Computed values

## Mg5PdSn (P4/mmm)
DFT-r2SCAN results
volume: 21.0 Å³ per atom

## Bi2HfO6Sr (R3, #146), at 9 gigapascals
DFT-HSE06 results
lattice constant a: 5.917 Å
lattice constant c: 14.17 Å
density: 9.043 g/cm³
mean distance to the nearest neighbour: 2.145 Å
shortest distance from O to its first shell of neighbours: 2.030 Å
longest distance from O to its first shell of neighbours: 2.351 Å

## ordered NiSn0.5Ge1.5 (Pn-3m, #224)
DFT-HSE06 results
remark: doubtful
density of states within about 0.4 eV of the Fermi level: 0.266 states/eV per atom

## CaCdGa3 (I-4m2, #119)
AM05 results
volume: 20.5 Å³ per atom

## CuGeLu (P63/mmc, #194), in the LuCuSi lattice
DFT-HSE06 results
density of states within about 0.2 eV of the Fermi level: 0.208 states/eV per atom

## AgC2SnZr4 (P-6m2, #187)
DFT (LDA) results
remark: doubtful: it includes the strain energy of another functional's geometry
formation energy: -0.68 eV per atom

## Nb2PdPt5 (C222)
RPA@r²SCAN results
energy of mixing from NbPd3 and NbPt3 in the I4/mmm structure: -11.67 meV/atom

## Mg7S3Te4 (Imm2, #44)
MACE-MPA-0 (machine-learned potential) results
lowest optical phonon at the zone centre (negative if imaginary): 34.86 cm⁻¹

## anti-CdI2-type Ti2O (P-3m1)
DFT-PBEsol results
resistivity times mean free path, ρλ (in the basal plane): 21.76 10⁻¹⁶ Ω m²
resistivity times mean free path, ρλ (along c): 10.29 10⁻¹⁶ Ω m²

## InSc2Zr (P4/mmm, #123)
DFT-PBEsol results
elastic Debye temperature: 334.3 K

## scheelite-type CaMoO4 (I41/a, #88), (110) in-plane biaxial strain of +1%
DFT (LDA) results
volume: 12.5 Å³ per atom
expt.: unstrained CaMoO4 (I41/a): volume 12.98 Å³/atom (diffraction)

## IrPtNi2Ge2 (P4mm)
DFT-PBEsol results
elastic constant C33: 360.5 GPa
elastic constant C44: 36.72 GPa
Drude plasma energy (mean over directions): 3.510 eV
Drude plasma energy (in the basal plane): 3.496 eV
Drude plasma energy (along c): 3.537 eV
resistivity times mean free path, ρλ (mean over directions): 16.11 10⁻¹⁶ Ω m²

## Cu2Ga2LaZr (P-6m2, #187)
WC results
density of states within about 0.2 eV of the Fermi level: 0.938 states/eV per atom

## Al2GaN3 (P-3m1, #164)
B3PW91 results
calculated band gap: 4.62 eV
expt.: Al2GaN3 (alloy, P63mc): band gap 4.87 eV (film, optical transmittance and reflectance)

## AuNi3Sn2 (P6/mmm, #191), in the Ni3InSn2 lattice
rSCAN results
density of states within about 0.2 eV of the Fermi level: 0.563 states/eV per atom
largest spin moment on one atom: 0.000 μB

## SnSr4Te5 (R-3m, #166)
MACE-MPA-0 (machine-learned potential) results
lowest optical phonon at the zone centre (negative if imaginary): 28.18 cm⁻¹

## Fe5Ga (C2/m, #12), ε_[010] = +2.4%, uniaxial
DFT-PBEsol results
lowest optical phonon at the zone centre (negative if imaginary): 124.4 cm⁻¹

## fcc Ir
vdW-DF2 results
volume: 15.8 Å³ per atom
expt.: volume 14.15 Å³/atom (diffraction)

## MoTaW6 (P4/mmm, #123)
MACE-MPA-0 (machine-learned potential) results
elastic constant C44: 121.4 GPa
Poisson's ratio (Hill average): 0.326
longitudinal speed of sound in a polycrystal: 5.497 km/s
transverse speed of sound in a polycrystal: 2.792 km/s
elastic Debye temperature: 367.9 K

## HKS (P21/m, #11), (001) in-plane biaxial strain of +2.4%
PBEsol+D3 results
volume: 22.6 Å³ per atom

## NbPt4W3 (I4/mmm, #139)
DFT-r2SCAN results
density: 19.11 g/cm³
mean distance to the nearest neighbour: 2.734 Å
lattice constant a: 5.468 Å
lattice constant c: 8.280 Å
mean distance from the W site to its 12 nearest neighbours: 2.800 Å

## AlO2V (R-3m, #166)
DFT-r2SCAN results
mean distance to the nearest neighbour: 1.934 Å
mean distance from the Al site to its 2 nearest neighbours: 1.915 Å

## CuAl2-type Ta2Ni (I4/mcm)
vdW-DF results
lowest optical phonon at the zone centre (negative if imaginary): 70.20 cm⁻¹

## AlCuRu2 (R-3m, #166), in the Ru2NiCu lattice
DFT-r2SCAN results
remark: without LO-TO splitting
highest zone-center phonon: 393 cm⁻¹